Calculated properties

crystal  symmetry  method  volume [Å³/atom]  measured
TaCrGe  P-62m  DFT-PBEsol  14.2  -
GaZnFeGe  P4₂nm, #102  DFT-r2SCAN  15.3  -
ordered WTe₀.₅S₁.₅  Pm, #6  r2SCAN+rVV10  20.1  -
CdInGaSnP4  P222  r2SCAN+rVV10  23.9  -
2H-MoTe₂  -  vdW-DF-cx  24.7  volume 24.96 Å³/atom (diffraction)
Er3Ru4Al12  P63/mmc  DFT-r2SCAN  16.5  -
Mg2NiO3  C2/m  r2SCAN+U  9.2  -
Ti₂O₆Te  P2₁/c, #14  r2SCAN+rVV10  12.0  -
ordered MgTe₀.₅Se₀.₅  P3m1, #156  r2SCAN+rVV10  29.6  -
MgB₂C₂  Cmce, #64  DFT-r2SCAN  9.5  -
Be2B2O5  Cmc21  DFT-r2SCAN  7.2  -
NiScH₆  R3̄m, #166  DFT-r2SCAN  6.6  -
TiNiK₂O₄  Pca2₁, #29  r2SCAN+U  15.8  -
CdSnSb2  I-42d  r2SCAN+rVV10  34.4  -
Zn₂Ni₂LuLi  Cmmm, #65  DFT-r2SCAN  14.6  -
ordered In₀.₃Ga₀.₂Al₀.₅Sb₀.₈As₀.₂  P1, #1  DFT-r2SCAN  29.5  -